DFT results

Crystal; Space group; Case; expt.; Theory; Remark; Result
RbYS2; P63/mmc; +0.75% biaxial strain in the (10-10) plane; -; HSE06; -; "lattice constant c 15.43 Å; density 3.585 g/cm³; mean distance to the nearest neighbour 2.909 Å; shortest distance from S to its first shell of neighbours 2.764 Å; longest distance from S to its first shell of neighbours 2.776 Å; strain normal to the (10-10) plane -0.425 %"
Mg6SiO8; Fm-3m; -; -; r2SCAN; -; energy of formation -2.98 eV per atom
tetragonal YPt3P; P4mm; (001) biaxial strain, ε = -1%; -; PET-MAD-S 1.6 (machine-learned potential); -; lowest optical phonon at the zone centre (negative if imaginary) 74.47 cm⁻¹
triclinic Ag4S3O3; P1; (100) biaxial strain, ε = +2%; -; PBEsol; -; volume 16.2 Å³ per atom
Al5P3As2; R3m; -; -; HSE06; -; volume 21.5 Å³ per atom
hexagonal RbCd5; P6/mmm; at the lattice parameters of RbAu5; -; PBEsol; -; computed band gap 0.00 eV
MgOF; C2/m; -; -; SevenNet-0 (machine-learned potential); -; volume 10.1 Å³ per atom
tetragonal Al2SbBi; P-4m2; -; -; r2SCAN; without LO-TO splitting; top optical phonon 331 cm⁻¹
rhombohedral B5Bi2As2Sb; R3m; -; -; LDA; -; energy of formation 0.48 eV per atom
orthorhombic Ba3PbSbSe2Br; Immm; -; -; PBEsol; -; "density of states within about 0.4 eV of the Fermi level 0.153 states/eV per atom; shear modulus (Hill average) 17.15 GPa; Young's modulus (Hill average) 44.37 GPa; highest zone-centre vibration of the computed cell 134.3 cm⁻¹; Poisson's ratio (Hill average) 0.294; longitudinal speed of sound in a polycrystal 3.215 km/s"
hexagonal Ta4GaSiN2; P-6m2; at the lattice parameters of V4GaSiN2; -; r2SCAN; -; density of states within about 0.2 eV of the Fermi level 0.372 states/eV per atom
triclinic Cd2Si3GeO10; P-1; -; -; PBEsol; -; "lowest optical phonon at the zone centre (negative if imaginary) 67.11 cm⁻¹; mean electronic relative permittivity 3.750; long-wavelength refractive index (mean over directions) 1.937"
rhombohedral In2Ga2AlAs5; R3m; -; -; PET-MAD-S 1.6 (machine-learned potential); -; "elastic constant C44 29.36 GPa; Poisson's ratio (Hill average) 0.272; Vickers hardness (empirical estimate) 4.908 GPa; longitudinal speed of sound in a polycrystal 4.506 km/s; transverse speed of sound in a polycrystal 2.523 km/s; elastic Debye temperature 285.7 K"
CuGaTeS; Cc; -; -; HSE12s; -; volume 23.1 Å³ per atom
trigonal Ni2Cd3; P-3m1; at the lattice parameters of Pd2Cd3; -; r²SCAN+rVV10; -; density of states within about 0.2 eV of the Fermi level 0.613 states/eV per atom
VF5; P4/n; at 6 GPa; VF5 (Pnma) at ambient pressure: volume = 14.16 Å³/atom (diffraction); LDA; -; volume 10.1 Å³ per atom